ScIn4Al3N8 in Pm; mBJ; calculated lowest direct bandgap 1.975 eV
CuAu-ordered GaSb<sub>0.5</sub>As<sub>0.5</sub> in No. 115; HSE06; calculated lowest direct bandgap 0.387 eV [expt.: GaSb0.5As0.5 (alloy, F-43m): band gap 0.81 eV]
ordered Sn<sub>0.25</sub>Ge<sub>0.75</sub>Se<sub>2</sub> in No. 81; PBEsol; calculated lowest direct bandgap 1.329 eV
Li<sub>2</sub>TaVO<sub>6</sub> in No. 148; LDA+U; calculated lowest direct bandgap 1.735 eV
rock-salt rubidium bromide, under 2 GPa; GW (G0W0@PBE); calculated lowest direct bandgap 6.936 eV [expt.: RbBr (Fm-3m) at ambient pressure: optical gap 6.6 eV (lowest absorption peak)]
ordered Zr<sub>0.5</sub>Ti<sub>0.5</sub>O<sub>2</sub> in No. 115, under 5 GPa; r2SCAN0; calculated lowest direct bandgap 5.068 eV [expt.: Zr0.5Ti0.5O2 (alloy, Pbcn) at ambient pressure: band gap 3.65 eV (diffuse reflectance at room temperature)]
Cd<sub>4</sub>SSe<sub>2</sub>Te in No. 25, +1% [010] uniaxial strain; optB88-vdW; calculated lowest direct bandgap 0.388 eV
BaSn<sub>3</sub>O<sub>4</sub>, atomically thin sheet, fixed PbSn<sub>3</sub>O<sub>4</sub> cell; HSE06@PBE; calculated lowest direct bandgap 2.493 eV
Ga<sub>3</sub>AsSb<sub>2</sub> in No. 44, +5.4% shear, axes [010] and [001]; PBE0; calculated lowest direct bandgap 1.169 eV
ordered AlP<sub>0.5</sub>As<sub>0.5</sub> in No. 160, biaxial ε<sub>∥</sub> = +0.5%, (0001) plane; r2SCAN; calculated lowest direct bandgap 2.647 eV
MoSSe in No. 187, +6.75% shear, axes [11-20] and [1-100]; HSE06@PBE; calculated lowest direct bandgap 1.461 eV
InGa<sub>2</sub>P<sub>3</sub> in No. 156; PBE0; calculated lowest direct bandgap 2.202 eV